Crystal; Space group; System; Functional; Volume [Å³ per atom]; measured
InGaAlP₃ (indium gallium aluminum phosphide); Pmm2, orthorhombic; -; GFN1-xTB (tight binding); 23.1; -
SrYAgSe3; Cmcm; -; r²SCAN+SOC; 25.8; -
Nb2AgC; R-3m; -; HSE06; 15.1; -
AlBN₂; Pmc2₁, orthorhombic; -; CHGNet 0.3.0 (machine-learned potential); 8.2; -
Zr-Al compound ZrAl₂; P6/mmm, hexagonal; -; CHGNet 0.3.0 (machine-learned potential); 18.4; -
SrZn₂AlSi (strontium zinc aluminum silicide); C2, monoclinic; -; MACE-MPA-0 (machine-learned potential); 20.0; -
YScCdAg; F-43m; -; vdW-DF3-opt1; 22.2; -
NaCd₂AlS₄ (sodium cadmium aluminum sulfide); I4̄2m, tetragonal; -; PET-OMat-S+D3(BJ) (machine-learned potential); 23.6; -
CaMgTi₄O₈ (calcium magnesium titanium oxide); Amm2, orthorhombic; -; PBEsol; 10.1; -
CaMn₂NAs; Cmcm, orthorhombic; -; PBEsol; 13.7; -
Ta3Cu; Cmmm; -; PBEsol; 16.2; -
Mo-Pd compound MoPd₄; R3̄m, rhombohedral; -; PBEsol; 14.6; -
chalcopyrite CuGaSe2; I-42d; at 1 GPa; PBEsol; 21.2; CuGaSe2 (I-42d) at ambient pressure: volume 21.76 Å³/atom (293 K, diffraction)
Al₄BAs₃Sb₂; R3m, rhombohedral; at 0.5 GPa; r2SCAN; 23.5; -
TiTa₂V₃C₃ (titanium tantalum vanadium carbide); P3m1, trigonal; -; PET-OMat-S (machine-learned potential); 12.3; -
BaPdCuGa; R3m; -; r2SCAN; 23.3; -